First-principles data

InAlSnO4 (C2/m, #12) by r2SCAN meta-GGA => volume 14.1 Å³/atom
ErH2(BH4) (Pmmn, #59) by r2SCAN+rVV10 => volume 8.3 Å³/atom
Ca3PaHf3TaO14 (R-3m, #166) by r2SCAN meta-GGA => volume 13.1 Å³/atom
InTaO2 (Pm, #6) by r2SCAN meta-GGA => volume 17.3 Å³/atom
hafnium dinitride (I4/mcm, #140) by r2SCAN meta-GGA => volume 9.7 Å³/atom
Cu5Si3 (P21/m, #11) by r2SCAN meta-GGA => volume 13.3 Å³/atom
As7Te7Cl6F (R3) by r2SCAN+rVV10 => volume 26.8 Å³/atom
Mo3Al4B2 (P-1, #2) by r2SCAN meta-GGA => volume 12.8 Å³/atom
Cu5AlO4 (P1, #1) by r2SCAN meta-GGA => volume 10.6 Å³/atom
ZnMnGeO4 (Pnma) by r2SCAN+U => volume 11.8 Å³/atom
FeNbO2F4 (P1) by r2SCAN+U+rVV10 => volume 13.1 Å³/atom
Sc2Te3 (R-3c) by r2SCAN meta-GGA => volume 30.5 Å³/atom; vs measured: Sc2Te3 (Fddd): volume 29.41 Å³/atom (298 K, diffraction)
Sr2YPSe6 (P-1, #2) by r2SCAN meta-GGA => volume 27.8 Å³/atom
Pt3AlO2 (R-3m, #166) by r2SCAN meta-GGA => volume 12.0 Å³/atom
Mn3ReN4 (P-43m, #215) by r2SCAN meta-GGA => volume 12.0 Å³/atom
LiBe2BO4 (I-42m, #121) by r2SCAN meta-GGA => volume 6.9 Å³/atom